According to DFT-PBE, the (1 0 0) ZrTiPt2Si2 surface (No. 31) (t_film = 3.9 Å) has a surface energy per unit area of 2.0 J/m^2.

According to rVV10, Ta substituting for Nb in NbSiC2 (P63mc) (1 in 8) has a density of electronic states g(E) within roughly 0.4 eV on either side of the Fermi level of 0.397 states/eV per atom.

According to MACE-MPA-0 (machine-learned potential), barium antimonate (BaSb2O6) (No. 162) has a volume per atom of 16 Å³ per atom. Measurements on it find a volume of 15.59 Å³/atom (294 K, diffraction).

According to PET-OMAD-S (machine-learned potential), NbW2Si6 (No. 12) has an E_form of -0.5 eV per atom.

At the DFT-PBE level, a free-standing 2D crystal of ZrSSe shows an IP of 5.8 eV.

According to hybrid DFT (HSE06), the (0 0 1) B1 aluminum nitride surface (t_film = 8.1 Å) has an IP of 5.6 eV. In the lab, AlN (P63mc) shows an ionisation energy of 9.5 eV (air-exposed epitaxial film, unchanged after sputter and anneal, synchrotron ARUPS).

At the HSE06@PBE level, a free-standing 2D crystal of Si3GeC2O4 (No. 5) (1 ML) (remark: doubtful) shows an IP of 7.5 eV.

At the DFT-PBE level, the (1 1 0) NaLiSiH6 surface (No. 216) (t_film = 7.5 Å) shows a surface energy per unit area of 0.3 J/m^2.

At the DFT (LDA) level, the (10-10) anti-CdI2-type dititanium oxide surface (t_film = 12.9 Å) (remark: doubtful: it includes the strain energy of another functional's geometry) shows a surface energy per unit area of 3.0 J/m^2.

At the MACE-MPA-0 (machine-learned potential) level, the (11-20) ordered AlP0.5As0.5 surface (No. 156) (t_film = 3.9 Å) shows a surface energy per unit area of 0.6 J/m^2.

At the DFT-PBE level, a Bi_Se center (next to 2 Hf and 1 Ta) in a sheet of HfTaSe4 (dopant: Bi, 6.25%) shows a thickness excluding van der Waals radii of 3.759 Å, an average nearest-neighbor distance at the 3-coordinate dopant site of 2.996 Å and a ΔA_atom/A_atom of 0.292 %.

At the PBE+U level, the (1 0 0) Mg2Ti3O8 surface (No. 12) (t_film = 14.6 Å) (remark: doubtful: it includes the strain energy of another functional's geometry) shows a surface energy per unit area of 0.9 J/m^2.

According to DFT-PBEsol, a neutral Vac_W center in VWN2 (No. 44) (32-atom supercell, elemental reference states) has a defect formation enthalpy ΔHf of 0.5 eV.

At the r²SCAN+D3(BJ) level, In2SeS (P3m1) (remark: doubtful: it includes the strain energy of another functional's geometry) shows an E_form of -0.7 eV per atom.

According to HSE06@PBE, a neutral V_Se center (site 2 of 3) in ordered InSe0.75S0.25 (No. 156) (32-atom supercell) has a computed largest spacing between adjacent energy levels near the Fermi level of 0.853 eV and a computed energy gap between occupied and unoccupied states of 0.853 eV.

According to PBE0, barium peroxide (BaO2) (No. 62) has a computed largest spacing between adjacent energy levels near the Fermi level of 5.876 eV and a computed energy gap between occupied and unoccupied states of 5.876 eV.

According to DFT (LDA), the (1 0 0) Ni2TlS2 surface (No. 139) (t_film = 5.6 Å) has an electron work function of 4.7 eV.

At the SevenNet-0 (machine-learned potential) level, Al substituting for Mo (next to 6 S) in MoSSe (P-6m2) (1 in 8) (remark: doubtful: it includes the strain energy of another functional's geometry) shows an energy of substitution of 1.5 eV.

According to DFT-PBEsol, the (0 0 1) Hf2ZrMoPb2 surface (No. 71) (t_film = 22.7 Å) has an electron work function of 4.1 eV.

At the DFT-PBE level, TiTaN2 (No. 164) shows an E_form of -1.2 eV per atom.

At the DFT-PBE level, the (1 0 0) Y2AlSnGe2 surface (No. 12) (t_film = 5.2 Å) shows a computed energy band gap of 0.0 eV.

At the revPBE level, a (1 0 1)-oriented surface of ditantalum silicide (Ta2Si) (No. 140) (t_film = 9.7 Å) shows a density of electronic states g(E) within roughly 0.2 eV on either side of the Fermi level of 0.799 states/eV per atom.

At the MACE-MPA-0 (machine-learned potential) level, Sn3CSi12 (P3m1) shows an E_form of 0.2 eV per atom.

At the AM05 level, a (10-10)-oriented surface of tantalum nitride (TaN) (No. 189) (t_film = 12.0 Å) (remark: doubtful: it includes the strain energy of another functional's geometry) shows a surface energy per unit area of 3.1 J/m^2.